Simulation summary

We ran HSE06+D3(BJ) on the (100) surface of Sc3Al2N5 (C2/m) (13.9 Å film) and found that its computed minimum vertical band gap is 2.433 eV.
We ran revTPSS on the (0 1 0) Ga$_3$In$_2$As$_4$Sb surface (Cm) (film thickness 8.4 Å) and found that its computed minimum vertical band gap is 1.173 eV.
We ran HSEsol on the (11$\bar{2}$0) HgCdSeTe surface (R3m) (film thickness 6.7 Å) and found that its computed minimum vertical band gap is 1.810 eV.
We ran PBEsol on double perovskite InAgCs$_2$F$_6$ (Fm$\bar{3}$m) and found that its computed minimum vertical band gap is 1.936 eV.
We ran rev-vdW-DF2 on a two-dimensional crystal of GaInS$_2$ (R3m) (number of layers: 2) and found that its computed minimum vertical band gap is 1.401 eV.
We ran r2SCAN+rVV10 on Pb$_3$CdO$_4$ (P4mm) and found that its computed minimum vertical band gap is 1.905 eV.
We ran PBE0@PBE on a two-dimensional crystal of SnGeSeTe (Pm) (number of layers: 2) and found that its computed minimum vertical band gap is 1.398 eV.
We ran HSE06@PBE on the (1 0 0) AlGa$_2$As$_2$Sb surface (Pmn2$_1$) (film thickness 4.1 Å) and found that its computed minimum vertical band gap is 2.247 eV.
When the (1 0 0) tetragonal hafnium oxide surface (film thickness 10.7 Å) is calculated with PBE, the computed minimum vertical band gap is 3.920 eV. In the lab, bulk HfO2 (phase not stated) shows a smallest direct gap of 5.9 eV.
When layered perovskite TiLaLiO$_4$ is calculated with LDA, the computed minimum vertical band gap is 2.319 eV.
When the (0 1 0) AlGaAs$_2$ surface (Cm) (film thickness 10.1 Å) is calculated with HSE06@PBE, the computed minimum vertical band gap is 1.879 eV.
We ran PBEsol on the (1 1 0) rutile-type silica surface (film thickness 14.8 Å) and found that its computed minimum vertical band gap is 3.819 eV. Measurements on bulk SiO2 (P42/mnm) find an optical gap of 8.75 eV (single crystal, 290 K, optical absorption threshold).
We ran HSE06 on the (11$\bar{2}$0) wurtzite gallium arsenide surface (P6$_3$mc) (film thickness 10.0 Å) and found that its computed minimum vertical band gap is 2.129 eV. In experiments on bulk GaAs (F-43m), the band gap is 1.35 eV (direct).
We ran PBE on SiGe (Ama2) and found that its computed minimum vertical band gap is 0.436 eV.
We ran PBE+D3(BJ) on a two-dimensional crystal of β-zirconium nitride chloride (number of layers: 2) and found that its computed minimum vertical band gap is 2.144 eV. Measurements on bulk ZrNCl (R-3m) find a smallest direct gap of 3.4 eV (at an unstated temperature, by optical absorption).
When the (11-20) surface of Cu2InGaO4 (P-3m1) (4.8 Å film) is calculated with PBE, the computed minimum vertical band gap is 0.317 eV.